{"compound": "SnCs₂Br₃I₃", "space_group": "R3m, rhombohedral", "system": "(112̄0) in-plane biaxial strain of -1%", "method": "r2SCAN meta-GGA", "volume [Å³ per atom]": 41.5}
{"compound": "OsLiBa₂O₆", "space_group": "Fm3̄m, cubic", "system": "(111) in-plane biaxial strain of +1.5%", "method": "PET-OMat-S (machine-learned potential)", "volume [Å³ per atom]": 14.1, "experimental value": "unstrained OsLiBa2O6 (Fm-3m): volume = 13.31 Å³/atom (diffraction)"}
{"compound": "ordered Ge₀.₇₅Si₀.₂₅O₂", "space_group": "C2/m, monoclinic", "system": "uniaxial strain ε = -1.6% along [100]", "method": "DFT (PBEsol)", "volume [Å³ per atom]": 8.9}
{"compound": "Ge₂Bi₂Te₅", "space_group": "Cm, monoclinic", "method": "r2SCAN meta-GGA", "volume [Å³ per atom]": 33.4}